boron nitride (space group F-43m); optB86b-vdW; lattice constant a 3.622 Å; vs experiment: a = 3.616 Å (zincblende, X-ray powder diffraction)
neodymium hexaboride (space group Pm-3m); vdW-DF-cx; lattice constant a 4.126 Å; vs experiment: a = 4.128 Å (diffraction)
C₂CoLu (space group Amm2); DFT-r2SCAN; lattice constant a 3.446 Å; lattice constant b 4.444 Å; lattice constant c 5.915 Å; vs experiment: a = 3.423, b = 4.489, c = 5.992 Å (orthorhombic CeNiC2-type, 298 K, Amm2 setting, single crystal XRD, on the paper's own axes)
CdCsDySe₃ (space group Cmcm); DFT-PBE; lattice constant a 4.299 Å; lattice constant b 16.366 Å; lattice constant c 11.195 Å; vs experiment: a = 4.242, b = 15.827, c = 11.083 Å (153 K, diffraction, on the paper's own axes)
Ru2VGe (space group Fm-3m); optB88-vdW; lattice constant a 6.025 Å
K2Hg3Sn2S8 (space group Aea2); vdW-DF-cx; lattice constant a 19.601 Å; lattice constant b 9.957 Å; lattice constant c 8.334 Å; vs experiment: a = 19.563, b = 9.853, c = 8.467 Å (293 K, diffraction, on the paper's own axes)
beta-sodium ferrite; r2SCAN0; lattice constant a 5.665 Å; lattice constant b 7.069 Å; lattice constant c 5.341 Å; vs experiment: a = 5.672, b = 7.136, c = 5.377 Å (diffraction, on the paper's own axes)
Al₂Mn₃O₁₂Si₃ (space group Ia-3d); vdW-DF2; lattice constant a 11.868 Å; vs experiment: a = 11.621 Å (garnet, 298 K, X-ray diffraction)